DFT results

O6PbSrTi2 (Pmm2, #25), (100) biaxial strain, ε = +2.4% by MACE-MPA-0 (machine-learned potential) => volume 13.3 A^3/atom
Ge2MoSi2Ti (C2, #5) by GGA-PBEsol => D(E) averaged from about 0.2 eV below to about 0.2 eV above E_F 0.456 states/eV per atom
Mg4MnO6 (R-3c, #167) by PBE+U => volume 10.4 A^3/atom
Sb (Fm-3m, #225) by GGA-PBE => DOS at the Fermi level 0.722 states/eV per atom, avg. Fermi velocity v_F 13.43 10⁵ m/s
Sn (Pm-3m, #221) by GGA-PBEsol => volume 27.9 A^3/atom; vs measured: Sn (I41/amd): volume = 27.06 Å³/atom (298 K, diffraction)
Li2GaAlO4 (C2/m), +1% biaxial strain in the (001) plane by HSE06@PBE => calculated VBM–CBM gap 6.22 eV
wurtzite CdSe (P6_3mc, #186) by bond-order (force field) => volume 27.6 A^3/atom; vs measured: volume = 28.05 Å³/atom (diffraction)
YSc2Ga3N6 (Cm) by GGA-PBE (remark: doubtful: it includes the strain energy of another functional's geometry) => enthalpy of formation -1.01 eV/atom
AlAs6B5 (Pm, #6), (100) in-plane biaxial strain of +3%, no out-of-plane cell relaxation by rev-vdW-DF2 => energy relative to the unstrained structure 23.70 meV/atom, average in-plane stress (tensile positive) 7.724 GPa
GeSn (R3m, #160), (0001) biaxial strain, ε = -1.6% by GFN1-xTB (tight binding) => volume 28.0 A^3/atom
MoTa (Cmmm, #65), (001) biaxial strain, ε = +1.6% by GGA-PBEsol => volume 16.6 A^3/atom
Bi2NbS14SbY4 (C2/m, #12) by SevenNet-0 (machine-learned potential) => volume 24.5 A^3/atom
Ca2FeO6Sb (P2_1/m, #11) by GGA-PBE (remark: not the ground state) => minimum distance from Sb to its nearest neighbors 1.997 angstrom, longest Sb–X distance (X = first-shell neighbor) 2.039 angstrom
EuGe2-type Ge2Sr by PET-OMAD-S (machine-learned potential) => enthalpy of formation -0.54 eV/atom
wurtzite GaN (P6_3mc, #186), (11-20) biaxial strain, ε = +1.5% by MACE-MPA-0+D3(BJ) (machine-learned potential) => volume 11.7 A^3/atom; vs measured: unstrained GaN (P63mc): volume = 11.52 Å³/atom (diffraction)
B2NP (P-6m2, #187) by r2SCAN+D3(BJ) => lattice parameter a 2.905 angstrom, unit cell dimension c 7.223 angstrom, ρ_calc 2.096 g/cm3, mean nearest-neighbour distance 1.677 angstrom, minimum distance from B to its nearest neighbors 1.677 angstrom, longest B–X distance (X = first-shell neighbor) 1.677 angstrom
InNi3Pd3Sn (Pmm2, #25) by r²SCAN => magnetic moment 0.26 μ_B/atom
tetragonal BaO3Ti, (100) biaxial strain, ε = +1.6% by HSEsol => calculated min. direct gap 3.692 eV; vs measured: unstrained BaO3Ti (tetragonal, P4mm): smallest direct gap = 3.05 eV (single crystal, 298 K, from k^2 extrapolation, optical absorption edge)
O9Pb3Ti2Zr (Cmm2, #35) by GGA-PBE => bulk modulus B_0 59 GPa
Cu2Zn (I4/mmm, #139) by r²SCAN => enthalpy of formation -0.06 eV/atom
CdO6SnZn4 (Cm, #8) by HSE => calculated VBM–CBM gap 1.00 eV
AsFeGaMn (P2_1, #4), (010) biaxial strain, ε = +0.75% by DFT-LDA => D(E) averaged from about 0.2 eV below to about 0.2 eV above E_F 0.658 states/eV per atom, electron spin polarization in an energy window around E_F -60.21 %, maximum spin magnetic moment on a single atom 2.087 μ_B, energy relative to the unstrained structure 1.368 meV/atom, average in-plane stress (tensile positive) 2.178 GPa
In3P2Sb (P3m1, #156), (0001) biaxial strain, ε = +2% by GGA-PBEsol => lattice parameter a 4.378 angstrom, unit cell dimension c 10.44 angstrom, ρ_calc 5.058 g/cm3, mean nearest-neighbour distance 2.594 angstrom, minimum distance from P to its nearest neighbors 2.537 angstrom, longest P–X distance (X = first-shell neighbor) 2.632 angstrom
AlCuLi6 (P-6m2, #187) by DFT-LDA => volume 15.1 A^3/atom
NiO4W (P2/c, #13), ferromagnetic (001) planes stacked antiferromagnetically by GGA-PBEsol => volume 10.4 A^3/atom; vs measured: NiO4W (P2/c): volume = 10.65 Å³/atom (diffraction)
BaSbBr (Fdd2) by GGA-PBEsol => volume 37.7 A^3/atom
HfO9Pb3Ti2 (Cmmm, #65) by r²SCAN => volume 12.9 A^3/atom
CaSnF4 (P4/nmm), on the lattice of CaGeF4 by PBE+D3(BJ) => mean nearest-neighbour distance 2.214 angstrom, avg. NN distance at the Sn site (5 neighbors) 2.186 angstrom
HfZr3O8 (Amm2), -1.5% uniaxial strain along [001] by PET-MAD-S 1.6 (machine-learned potential) => volume 11.1 A^3/atom
BEuPRu2 (Cmcm, #63) by PBE+U => volume 15.9 A^3/atom
GaLa2O6Y (R-3, #148) by GGA-PBE (remark: doubtful) => conduction-band effective mass 1.86 m0
Ni2SiGe (P4/mmm) by GGA-PBE => ρ_calc 7.344 g/cm3, mean nearest-neighbour distance 2.521 angstrom, lattice parameter a 4.159 angstrom, unit cell dimension c 2.851 angstrom, avg. NN distance at the Ni site (12 neighbors) 2.646 angstrom